DFT results

ordered Al0.2Ga0.8 (space group P4/nbm, no. 125) by AM05 (remark: without LO-TO splitting) → highest Γ-point phonon frequency 285 1/cm
ordered AlP0.4As0.6 (space group R3m, no. 160) by PET-OMat-S (machine-learned potential) (remark: without LO-TO splitting) → highest Γ-point phonon frequency 444 1/cm
CuPt-ordered In0.5Ga0.5As (space group R3m, no. 160), -0.5% biaxial strain in the (0001) plane by PET-OMAD-S (machine-learned potential) (remark: without LO-TO splitting) → highest Γ-point phonon frequency 241 1/cm
MgSc6HfO12 (magnesium scandium hafnium oxide) (space group C2, no. 5) by SevenNet-l3i5 (machine-learned potential) (remark: without LO-TO splitting) → highest Γ-point phonon frequency 768 1/cm
ScCu2PS2 (space group I4/mmm) by DFT-PBE (remark: without LO-TO splitting) → highest Γ-point phonon frequency 326 1/cm
ordered Mg0.2Hg0.8S (space group I-4, no. 82) by PET-MAD-S 1.6 (machine-learned potential) (remark: without LO-TO splitting) → highest Γ-point phonon frequency 335 1/cm
Fe3Sn (space group Fm-3m) by DFT-PBEsol (remark: without LO-TO splitting) → highest Γ-point phonon frequency 257 1/cm
gallium arsenide by Tersoff (force field) (remark: without LO-TO splitting) → highest Γ-point phonon frequency 349 1/cm [measured: highest zone-centre phonon 269.1 cm⁻¹ (polycrystal, 295 K, micro-Raman)]
ordered Hg0.5Zn0.5Te (space group R3m, no. 160), +1.2% biaxial strain in the (0001) plane by DFT-PBE (remark: without LO-TO splitting) → highest Γ-point phonon frequency 162 1/cm
MgO (space group Fm-3m), +1.6% biaxial strain in the (111) plane, other dimensions held by DFT-PBE (remark: without LO-TO splitting) → highest Γ-point phonon frequency 343 1/cm [measured: unstrained MgO (rocksalt, Fm-3m): highest zone-centre phonon 396 cm⁻¹ (single crystal, 300 K, infrared spectroscopic ellipsometry)]
ordered TiSi0.5Ge0.5 (space group C2/m, no. 12), +2% biaxial strain in the (001) plane by DFT-PBEsol (remark: without LO-TO splitting) → highest Γ-point phonon frequency 333 1/cm
ordered AlP0.375As0.625 (space group Pm, no. 6) by GFN1-xTB (tight binding) (remark: without LO-TO splitting) → highest Γ-point phonon frequency 417 1/cm